First-principles data

We ran r2SCAN meta-GGA on FeGa4 (Im-3m) and found that its average volume per atom is 17 Å3/atom.
We ran r2SCAN+rVV10 on PdSeTe2 (P-1, No. 2) and found that its average volume per atom is 28 Å3/atom.
We ran r2SCAN meta-GGA on Ba2NO3Pa (Immm, No. 71) and found that its average volume per atom is 19 Å3/atom.
When La2Pd2Pt4Si (I4/mmm, No. 139) is calculated with r2SCAN meta-GGA, the average volume per atom is 19 Å3/atom.
We ran r2SCAN+rVV10 on C6H14N4O6 (P2_1/c, No. 14) and found that its average volume per atom is 8 Å3/atom. Experimentally, it has a volume of 9.17 Å³/atom (100 K, diffraction).
When CsEuTe3Zn (Cmcm, No. 63) is calculated with r2SCAN+rVV10, the average volume per atom is 37 Å3/atom.
We ran r2SCAN meta-GGA on Dion–Jacobson layered perovskite Ca2NaNb4O13Rb and found that its average volume per atom is 14 Å3/atom.
We ran r2SCAN meta-GGA on Y3Ag2In3 (P-62m) and found that its average volume per atom is 25 Å3/atom.
We ran r2SCAN+rVV10 on C8H8O2Se (P-1, No. 2) and found that its average volume per atom is 10 Å3/atom.
We ran r2SCAN+rVV10 on BaEuHgTe3 (Cmcm, No. 63) and found that its average volume per atom is 35 Å3/atom.
We ran r2SCAN+rVV10 on Br5CdGeTl (C2/c, No. 15) and found that its average volume per atom is 33 Å3/atom.
We ran r2SCAN+rVV10 on Br6MgNaPm (P-31c, No. 163) and found that its average volume per atom is 31 Å3/atom.
When MgAu5Ga (P4/mmm) is calculated with r2SCAN meta-GGA, the average volume per atom is 18 Å3/atom.
We ran r2SCAN+U on CrNiO12V4 (P1, No. 1) and found that its average volume per atom is 13 Å3/atom.
When MgPt2SrZr (I-4m2, No. 119) is calculated with r2SCAN meta-GGA, the average volume per atom is 23 Å3/atom.
When K2TaTe4Tl (I-4, No. 82) is calculated with r2SCAN+rVV10, the average volume per atom is 42 Å3/atom.
When In5S5Cl (P21/m) is calculated with r2SCAN meta-GGA, the average volume per atom is 24 Å3/atom. Experimentally, it has a volume of 23.65 Å³/atom (diffraction).
When BiSc2Te6Tl3 (C2/m, No. 12) is calculated with r2SCAN+rVV10, the average volume per atom is 32 Å3/atom.
When KBaFe2Br8 (P1) is calculated with r2SCAN+U+rVV10, the average volume per atom is 33 Å3/atom.
We ran r2SCAN meta-GGA on LaRh4Sn6 (I-42m) and found that its average volume per atom is 22 Å3/atom.
We ran r2SCAN+rVV10 on Cs3Sb2ScTe6 (C2/m, No. 12) and found that its average volume per atom is 38 Å3/atom.
We ran r2SCAN+rVV10 on Ga3Na2Sb3 (Pnma, No. 62) and found that its average volume per atom is 26 Å3/atom.
When Au4MgSr2Zn3 (P-4m2, No. 115) is calculated with r2SCAN meta-GGA, the average volume per atom is 22 Å3/atom.
When Sc6Co2Sn (Immm) is calculated with r2SCAN meta-GGA, the average volume per atom is 20 Å3/atom.
When Cs3F6Np (C2/m, No. 12) is calculated with r2SCAN+U, the average volume per atom is 25 Å3/atom.
We ran r2SCAN+U+rVV10 on (NH4)2Co(H2P2O7)2·2H2O (P-1, No. 2) and found that its average volume per atom is 9 Å3/atom. In experiments on (NH4)2Co(H2P2O7)2·2H2O (P-1), the volume is 9.77 Å³/atom (301 K, diffraction).
When Ge2SeSnTe2 (Cmc2_1, No. 36) is calculated with r2SCAN+rVV10, the average volume per atom is 34 Å3/atom.
We ran r2SCAN meta-GGA on NaH2PO4 (P21/c) and found that its average volume per atom is 10 Å3/atom. As measured, it has a volume of 10.51 Å³/atom (diffraction).
We ran r2SCAN meta-GGA on Rb2PuO4 (I4/mmm) and found that its average volume per atom is 19 Å3/atom.
When AgBr5CaCs2 (Cmc2_1, No. 36) is calculated with r2SCAN+rVV10, the average volume per atom is 36 Å3/atom.
We ran r2SCAN meta-GGA on Mg14ZrSn (P-6m2) and found that its average volume per atom is 22 Å3/atom.
We ran r2SCAN meta-GGA on CrMoNi2 (P4/mmm, No. 123) and found that its average volume per atom is 12 Å3/atom.